Computed values

cubic CeO2, -2.4% biaxial strain in the (001) plane | HSEsol | calculated direct gap Eg,dir: 3.831 eV; vs measured: unstrained CeO2 (cubic fluorite, Fm-3m): smallest direct gap = 3.27 eV (powder, UV-vis absorption)
Cs2TaBiO6 (space group Fm-3m) | r2SCAN | calculated direct gap Eg,dir: 0.182 eV